{"compound": "Ta2WCo9", "space_group": "R3m", "system": "uniaxially strained by -0.75% along [0001]", "method": "PBEsol", "mean density of states in a window of roughly ±0.4 eV centred on E_F [states/eV per atom]": 0.966, "strain energy per atom [meV per atom]": 0.949, "σ_uniaxial (tensile > 0) [GPa]": -3.472}
{"compound": "Cd3S2Te", "space_group": "P3m1", "method": "r²SCAN", "c33 [GPa]": 85.43, "c44 [GPa]": 12.83, "Poisson's ratio (Hill)": 0.362, "polycrystalline longitudinal sound velocity [km/s]": 3.760, "aggregate shear-wave velocity V_S [km/s]": 1.750, "Θ_D (elastic) [K]": 192.5}
{"compound": "Cs4BiTaH12", "space_group": "P-3m1", "method": "PBE", "mass per unit volume [g/cm3]": 4.264, "avg. NN distance r_NN [Å]": 2.247, "lattice parameter a [Å]": 6.418, "lattice constant c [Å]": 10.19, "first-shell ⟨d⟩ at the H site [Å]": 1.970}
{"compound": "ErNi4Ag", "space_group": "F-43m", "method": "PBEsol", "lattice parameter a [Å]": 6.854, "mass per unit volume [g/cm3]": 10.52, "avg. NN distance r_NN [Å]": 2.556, "shortest Ag–neighbor distance in the first coordination shell [Å]": 2.840, "largest Ag–ligand distance in the first coordination shell [Å]": 2.968}
{"compound": "BaCaTi2O6", "space_group": "P4/mmm", "system": "P4/mmm ordered phase, 67% dissimilar pairs", "method": "rigid-ion Morse (force field)", "V/N [Å³ per atom]": 12.1}
{"compound": "Cu2Br3I", "space_group": "P-6m2", "method": "SevenNet-0 (machine-learned potential)", "lowest q = 0 optical phonon frequency ν_opt (minus sign if imaginary) [cm^-1]": 31.05}
{"compound": "bismuth vanadate (BiVO4)", "space_group": "P4/nbm", "system": "uniaxially strained by +0.8% along [100]", "method": "MACE-MPA-0 (machine-learned potential)", "V/N [Å³ per atom]": 13.1, "observed": "unstrained BiVO4 (Pbcn): volume 13.51 Å³/atom (diffraction)"}
{"compound": "ZnMnSe2", "space_group": "R3m", "method": "PBE", "mass per unit volume [g/cm3]": 4.684, "avg. NN distance r_NN [Å]": 2.502, "lattice parameter a [Å]": 4.116, "lattice constant c [Å]": 20.18, "average nearest-neighbor distance at the 4-coordinate Zn site [Å]": 2.503, "observed": "Zn0.5Mn0.5Se (alloy, wurtzite, P63mc): density 4.7869 g/cm³ (X-ray density, X-ray diffraction)"}
{"compound": "α-cesium chloride", "space_group": "Pm-3m", "method": "PBE", "average electronic part of the relative permittivity": 2.740, "observed": "electronic permittivity 2.6 (table mostly at 300 K)"}
{"compound": "Rb4Cl3Br", "space_group": "Pmmm", "system": "at the lattice parameters of Cs4Cl3Br", "method": "PBE", "calculated VBM–CBM gap [eV]": 3.89}
{"compound": "TaTiSi2", "space_group": "Cmmm", "method": "r²SCAN", "lowest q = 0 optical phonon frequency ν_opt (minus sign if imaginary) [cm^-1]": 39.73}
{"compound": "Mn2AuIn", "space_group": "P4/mmm", "system": "+2% (110) biaxial strain", "method": "PBE", "mean density of states in a window of roughly ±0.4 eV centred on E_F [states/eV per atom]": 0.595, "largest local magnetic moment (spin contribution) [Bohr magnetons]": 3.724, "strain energy per atom [meV per atom]": 6.881, "average of the two in-plane principal stresses (tension taken as positive) [GPa]": 3.125}